First-principles data

When Pd15SnB8 in Cm, No. 8 is calculated with r2SCAN meta-GGA, the average volume per atom is 13.0 Å3/atom.
When Ti2Nb3B6 in Cmmm, No. 65 is calculated with r2SCAN meta-GGA, the average volume per atom is 10.5 Å3/atom.
When Zr8H in P3m1, No. 156 (spin-paired calculation) is calculated with r2SCAN meta-GGA, the average volume per atom is 21.3 Å3/atom.
When Ca3YNi8 in R3m, No. 160 is calculated with r2SCAN meta-GGA, the average volume per atom is 15.0 Å3/atom.
Experiment gives Na2GeTeO6 (P-31c) a volume of 11.96 Å³/atom (diffraction). When Na2GeTeO6 in P-31c, No. 163 is calculated with r2SCAN meta-GGA, the average volume per atom is 12.2 Å3/atom.
When K3VSe4 in I-42m, No. 121 is calculated with r2SCAN meta-GGA, the average volume per atom is 39.8 Å3/atom.
We ran r2SCAN meta-GGA on Ca2GaSn in Amm2, No. 38 and found that its average volume per atom is 28.3 Å3/atom.
We ran r2SCAN meta-GGA on Ce2Y2O7 in Fd-3m and found that its average volume per atom is 14.5 Å3/atom.
When double perovskite Ca2ScTaO6 is calculated with r2SCAN meta-GGA, the average volume per atom is 12.2 Å3/atom.
When HfNb8B12 in Immm, No. 71 is calculated with r2SCAN meta-GGA, the average volume per atom is 10.6 Å3/atom.
When Zr5Ge4 in P6_3/mcm, No. 193 is calculated with r2SCAN meta-GGA, the average volume per atom is 19.1 Å3/atom.
We ran r2SCAN meta-GGA on FeNiP in P-62m, No. 189 and found that its average volume per atom is 11.2 Å3/atom.
Measurements on CaSb2O6 (P-31m) find a volume of 13.27 Å³/atom (294 K, diffraction). When PbSb2O6-type CaSb2O6 in P-31m is calculated with r2SCAN meta-GGA, the average volume per atom is 13.4 Å3/atom.
We ran r2SCAN meta-GGA on Ni5Ga6 in Immm, No. 71 and found that its average volume per atom is 12.6 Å3/atom.
When Hg4Te2SeS in I-42m is calculated with r2SCAN+rVV10, the average volume per atom is 30.9 Å3/atom.
We ran r2SCAN meta-GGA on Sr2Y2O5 in Cmcm, No. 63 and found that its average volume per atom is 15.5 Å3/atom.